Calculated properties

strontium copper magnesium oxide (Sr7Cu8MgO16) in C2/m by r2SCAN+U → net spin moment 0.0 μB per atom
inverse spinel Fe2NiO4 in Imma by HSE06 (on a learned potential's structures, which DFT didn't relax again where its forces were small, with any size correction from that potential's own relaxations, and in HSE06's lattice) (remark: here with no correction for the supercell's size) → O vacancy migration barrier along the lowest-energy path (HSE06) 0.98 eV
Ba2PtCu intermetallic in Amm2 by r2SCAN+rVV10 → formation energy -0.4 eV/atom
CoFeLa2O8Sr2 in Amm2 by r2SCAN → maximum local magnetic moment 3.69 μB, magnetic polarization J 0.00 T, energy of the lowest non-ferromagnetic order relative to the ferromagnetic state -22 meV per magnetic atom
TiNb3C4 in Cmmm by r2SCAN → ρ_calc 7.08 g cm⁻³, energy above the lowest-energy combination of other phases 1 meV atom⁻¹, cohesive energy of the solid 7.55 eV/atom, Fermi-level density of states 0.36 per eV per atom
O4SrTe in Pbcn by r2SCAN+rVV10 → volume 15 Å³ per atom; vs observed: volume = 15.40 Å³/atom (295 K, diffraction)
tungsten beryllium boride (W2BeB) in Amm2 by r2SCAN → volume 11 Å³ per atom
O1-NiO2 in P-3m1 by r2SCAN+U+rVV10 → K_0 85 GPa
Sr2PdGa intermetallic in R3m by r2SCAN+rVV10 → shear modulus of elasticity 7 GPa, E-modulus 18 GPa
Fe5Ga3 intermetallic in Cmmm by r2SCAN+rVV10 → net spin moment 1.6 μB per atom
BaNb2O6 in Pmma by r2SCANh → formation energy -3.1 eV/atom
Mn5Si3-type Si3Zr5, (0001) slab by PBEsol → surface energy γ 2.0 J m⁻²
Be8CuP16Si3Sn4 in I-4 by r2SCAN → formation energy -0.3 eV/atom
BaMgSi in P4/nmm, (001) surface by RPBE → energy of nitrogen adsorption with the revised Perdew–Burke–Ernzerhof (RPBE) functional 0.43 eV
Cu2BeSnS4 in I-42m by HSE06 → calculated energy band gap 1.2 eV
Fe3Al3Sn2 in P-1 by r2SCAN → calculated energy band gap 0.0 eV
bismuth zirconium telluride (BiZr4Te3) in P-6m2, (20-21) slab by r2SCAN+D4 → surface energy γ 0.6 J m⁻²
β-O3Te by HSE06 → static dielectric constant 12
Ac7Rh5 intermetallic in C2/m, (001) slab by r2SCAN → surface energy γ 0.7 J m⁻²
scandium bismuth telluride (Sc4Bi3Te) in Pm-3m by r2SCAN → volume 27 Å³ per atom
barium yttrium oxide (Ba2Y2O5) in C2/m by evGW0 from r2SCAN → lowest direct quasiparticle bandgap at the evGW₀ level 5.23 eV
Na6GaAs3 in P21/c by r2SCAN+rVV10 → net spin moment 0.0 μB per atom
cerium iron oxide (Ce2FeO5) in Pnma by r2SCAN+U → formation energy -3.1 eV/atom
bismuth ruthenium oxide (Bi4Ru6O19) in P1 by r2SCAN → formation energy -1.1 eV/atom